Computed values

formula & space group & theory & computed band gap [eV] & expt. \\
\hline
LiSe & P-1 & DFT-HSE06 & 1.69 & - \\
AgCNS & R3m & HLE17 & 3.77 & AgCNS (C2/c): band gap = 3.4 eV (powder, nanostructure, diffuse reflectance) \\
Pb$_{2}$Hg$_{2}$SeTe$_{3}$ & R$\bar{3}$m & DFT-r2SCAN & 0.00 & - \\
intermetallic IrAgSn$_{4}$ & P4/mmm & SCAN & 0.00 & - \\